Computed values

Formula, Space group, System, Theory, Remark, Result, observed
monoclinic ordered W0.5Mo0.5Se2, C2/m, -, PBE+D3(BJ), -, unit-cell parameter a 26.13 Å; b lattice parameter 3.280 Å; c-axis length 5.683 Å; theoretical density 8.323 g/cm3; average nearest-neighbor distance ⟨dNN⟩ 2.531 Å; angle between the a and c axes of the conventional cell 102.6 deg, -
ilmenite NiTiO3, R-3, -, PBE, -, maximum atom-resolved spin moment 1.518 Bohr magnetons, "ordered moment = 2.3 μB (for Ni, neutron diffraction)"
rhombohedral ordered In0.5Ga0.5S0.5Se0.5, R3m, "ultrathin sheet, 1L", HSE06@PBE, -, calculated smallest valence-to-conduction band gap at the same k-point 2.126 eV, -
tetragonal Al2CuRh, P4/mmm, "Zn_Al, 1 of 16 replaced", PBEsol, -, unit-cell parameter a 2.966 Å; c-axis length 5.926 Å; mean dopant–neighbour distance over the 8 closest atoms 2.592 Å; relative variation of the volume per atom -0.128 %, -
Sn5GeSi4, Cm, "neutral Li interstitial, 30-atom cell, from the pure elements", r2SCAN, doubtful: it includes the strain energy of another functional's geometry, defect formation enthalpy ΔHf 0.06 eV, -
SiGe, Pnma, "(001) surface, 6.8 Å film, hydrogen-capped", PBE, -, surface energy referenced to the bulk and molecular H2 0.208 J m-2, -
orthorhombic Ge2Si, Imma, "Bi_Ge (next to 4 Ge), 1 of 20 replaced", PBEsol, -, unit-cell parameter a 3.985 Å; b lattice parameter 3.984 Å; c-axis length 16.96 Å; mean dopant–neighbour distance over the 4 closest atoms 2.701 Å; relative variation of the volume per atom 2.327 %, -
hexagonal BN (boron nitride), P-6m2, "Si_N (site 1 of 2), 1 of 24 replaced", r2SCAN+rVV10, -, ΔE_sub 8.73 eV, -
double perovskite MoZnSr2O6, I4/m, "Ta_Mo, 1 of 4 replaced", HSE06+D3(BJ), doubtful, total spin moment per cell 0.999 Bohr magnetons, -
rhombohedral B2NP, R3m, "Si_P, 1 of 7 replaced", mBJ, -, calculated occupied-unoccupied gap 0.000 eV, -
Pb3Si2C3, -, "neutral C vacancy (site 2 of 3) in a sheet, 32-atom cell", PBEsol, doubtful, E_vac − EF 4.16 eV, -
cubic Sn2Ir, Fm-3m, "Pt_Ir, 12.5% Pt doping", PBE, doubtful, DOS near EF (about ±0.4 eV) 0.425 states/eV per atom, -
rutile stannic oxide, P42/mnm, "(1 0 0) surface plane, t_film = 4.8 Å", PBE+D3(BJ), -, conduction band minimum below the vacuum level 6.57 eV, "SnO2 (rutile, P42/mnm): electron affinity = 4.5 eV (approximate, from conduction band minimum versus vacuum)"
trigonal ordered HfS0.5Se0.5Te, P3m1, "I_S, 1 of 4 replaced", PBE+D3(BJ), -, ΔE_sub 0.56 eV, -
tetragonal Al4Sr, I4/mmm, "(1 0 0) surface plane, t_film = 11.0 Å", r2SCAN+D4, -, E_vac − EF 3.69 eV, "Al4Sr (body-centred tetragonal, I4/mmm): work function = 3.05 eV (film, (001) face, UPS secondary electron cutoff)"
B2 FeCo, Pm-3m, "(1 1 0) surface plane, t_film = 10.0 Å", PBE, -, E_vac − EF 4.88 eV, -
4H-germanium, -, "(10-10) surface plane, H-capped slab of thickness 3.5 Å", r2SCAN, -, film thickness t between the outermost non-hydrogen atom centers 2.190 Å; shortest distance between non-H atoms 2.420 Å, -
hexagonal PdAgAu2, P-6m2, "(11-20) surface plane, t_film = 4.3 Å", MACE-MPA-0 (machine-learned potential), -, surface formation energy 1.04 J m-2, -
monoclinic ScTaO4 (scandium orthotantalate), C2/m, -, PBE, -, calculated band gap 3.62 eV, -
orthorhombic Al2Au2Th, Cmme, -, AM05, -, DOS near EF (about ±0.4 eV) 0.421 states/eV per atom, -
zincblende zinc(II) selenide, F-43m, "(1 1 0) surface plane, t_film = 6.0 Å", PBE, -, calculated band gap 2.05 eV, ZnSe (F-43m): band gap = 2.7 eV (p-type)
rhombohedral Si2CGe, R3m, "(11-20) surface plane, t_film = 5.0 Å", revPBE+D3(BJ), -, E_vac − EF 4.74 eV, -
InGa5N6, Pm, -, PBE, -, calculated band gap 0.89 eV, -
trigonal Al3CuCo, P3m1, "(11-20) surface plane, t_film = 8.1 Å", WC, -, calculated band gap 0.00 eV, -